Computed values

Task: estimate the GLLB-SC result for SnGe3S4 (Pm) (remark: doubtful).
Answer: average electron effective mass 0.27 m_0

Task: estimate the DFT-PBE result for HfZrTiSiO8 (P2) (+2% biaxial strain in the (100) plane) (remark: doubtful).
Answer: average electron effective mass 1.16 m_0

Q: What does DFT-PBE give for tetragonal SrTiO3 (I4/mcm)?
A: The average electron effective mass is 0.61 m_0.
Experimentally, it has an electron mass of 1.5 m_e (single crystal, quantum oscillations).

Task: estimate the DFT-PBE result for wolframite indium niobate (+5.4% shear strain between [001] and [010]) (remark: doubtful).
Answer: average electron effective mass 1.13 m_0

Q: What does r2SCAN+D4 give for LuAgH2F2 (R3m)?
A: The average electron effective mass is 0.58 m_0.

Q: What does rev-vdW-DF2 give for AlB3N4 (Pmm2) (remark: doubtful)?
A: The average electron effective mass is 0.74 m_0.

Task: estimate the DFT-PBE result for alpha-dipotassium carbonate.
Answer: average electron effective mass 0.61 m_0

Task: estimate the DFT (LDA) result for Cd3F2Br4 (I4/mmm).
Answer: average electron effective mass 0.24 m_0

Q: What does r2SCAN+rVV10 give for GaN (P63/mmc)?
A: The average electron effective mass is 0.20 m_0.
Experimentally, GaN (phase not stated) has an electron mass of 0.2 m_e (isotropic, conduction band minimum).

Q: What does DFT-PBE give for InGaAl2O6 (R3) (+1.6% biaxial strain in the (0001) plane, other dimensions held)?
A: The average electron effective mass is 0.28 m_0.

Task: estimate the DFT-PBE result for ScGaO3 (C2/m) (-3% uniaxial strain along [100], other dimensions held).
Answer: average electron effective mass 0.45 m_0

Task: estimate the DFT-PBEsol result for KLaHf2O6 (Amm2).
Answer: average electron effective mass 0.62 m_0

Task: estimate the DFT-PBE result for α-silicon nitride (+0.8% biaxial strain in the (10-10) plane).
Answer: average electron effective mass 0.58 m_0
Experimentally, Si3N4 (amorphous) has an electron mass of 0.5 m_e (film, approximate value).

Q: What does DFT (LDA) give for Sr2ZrHfO6 (P4mm)?
A: The average electron effective mass is 0.55 m_0.

Q: What does DFT-PBEsol give for Al4SbAs3 (Pmm2)?
A: The average electron effective mass is 0.20 m_0.

Task: estimate the DFT-PBE result for Lu3InGaN5 (R3m).
Answer: average electron effective mass 0.39 m_0